formula & space group & system & observed & method & remark & mean atomic volume [Å³ per atom] \\
\hline
V4PdPt & P2/m & - & - & vdW-DF2 & - & 15.0 \\
hcp Sn & P63/mmc & - & Sn (I41/amd): volume = 27.05 Å³/atom (diffraction) & BEEF-vdW & - & 28.6 \\
monoclinic Li4HfPtO6 & C2, monoclinic & - & - & r2SCAN+D3(BJ)-ATM & - & 9.4 \\
tetragonal ordered Mg0.5Zn0.5Se & P-4m2, tetragonal & superlattice with 1/1 periodicity & - & GGA-PBEsol & - & 24.2 \\
tetragonal NaAg4I5 & I4/mmm, tetragonal & - & - & r²SCAN & - & 29.5 \\
Ti6Al2As & P-62m & - & - & PET-OMAD-S (machine-learned potential) & - & 16.3 \\
BAl3Sb4 & R3m & - & - & DFT-LDA & - & 25.7 \\
CaTiO3 & R-3 & - & CaTiO3 (Pnma): volume = 11.18 Å³/atom (298 K, diffraction) & GGA-PBEsol & - & 11.9 \\
orthorhombic AgSn4 & Ccce, orthorhombic & - & - & GGA-PBEsol & - & 25.0 \\
monoclinic LaNbS4 & P2/c, monoclinic & - & - & r²SCAN & - & 23.7 \\
tetragonal MnAg2AuS4 & I-42m, tetragonal & - & - & MACE-MPA-0 (machine-learned potential) & doubtful: it relaxed to a cell whose proportions differ from the given one's by over 8% & 22.2 \\
tetragonal CsRb2TlCl4 & I4/mmm, tetragonal & - & - & GGA-PBEsol & - & 35.7 \\